* Pb4HfZrTi2O12 in I4mm: DFT (PBE) (remark: doubtful: it includes the strain energy of another functional's geometry) E_mix (ref. Pb2ZrTiO6 and Pb2HfTiO6, both P4mm) 0.420 meV/atom
* Mg6SiGe2 in Immm: PET-OMat-S (machine-learned potential) Voigt–Reuss–Hill shear modulus 41.18 GPa, Young's modulus E in the Hill approximation 99.62 GPa, Poisson's ratio (Hill) 0.209, polycrystalline longitudinal elastic wave velocity v_l 6.437 km s⁻¹, v_t (polycrystal) 3.902 km s⁻¹, Debye temperature Θ_D from the average sound velocity 459.8 K
* YSc3AlN5 in R3m, substitutional C on the N site (site 1 of 5), 1 in 15: r2SCAN+D3(BJ) ΔE_sub 4.43 eV
* IrAl3 in R-3m, (11-20) surface, 4.3 Å film: DFT (r2SCAN) surface formation energy 1.64 J m-2
* B1 SiC, (001) slab, 16.2 Å film: DFT (r2SCAN) near-Fermi-level density of states (DOS, window half-width ≈ 0.2 eV) 0.186 states/eV per atom
* CaC2-type LuC2, (100) slab, 7.0 Å film: DFT (PBEsol) mean nearest-neighbor separation 1.664 Å, film thickness measured between the outermost atomic centers 5.486 Å, minimum nearest-neighbour distance 1.290 Å
* MgZnF4 in P-42_1m, (100) slab, 7.1 Å film: DFT (PBE) E_vac − E_VBM 8.89 eV
* AlGa2N3 in Imm2, (100) slab, 7.9 Å film: HSE06@PBE calculated energy band gap 3.05 eV [measured: AlGa2N3 (alloy, P63mc): band gap 4.09 eV (film, photoluminescence peak)]
* RuNbO4 in Cmmm: DFT (PBEsol) near-Fermi-level density of states (DOS, window half-width ≈ 0.4 eV) 0.652 states/eV per atom
* brunogeierite (GeFe2O4), neutral Ge-site vacancy, 28-atom cell, from the pure elements: DFT (PBEsol) (remark: doubtful) defect formation energy 3.06 eV
* MnP-type PtGe in Pnma, (001) surface, 12.1 Å film: MACE-MPA-0 (machine-learned potential) surface formation energy 0.96 J m-2
* fluorite-type CoSi2 in Fm-3m, (110) slab, 3.8 Å film: rev-vdW-DF2 E_vac − E_F 5.02 eV [measured: CoSi2 (Fm-3m): work function 4.62 eV (polycrystal)]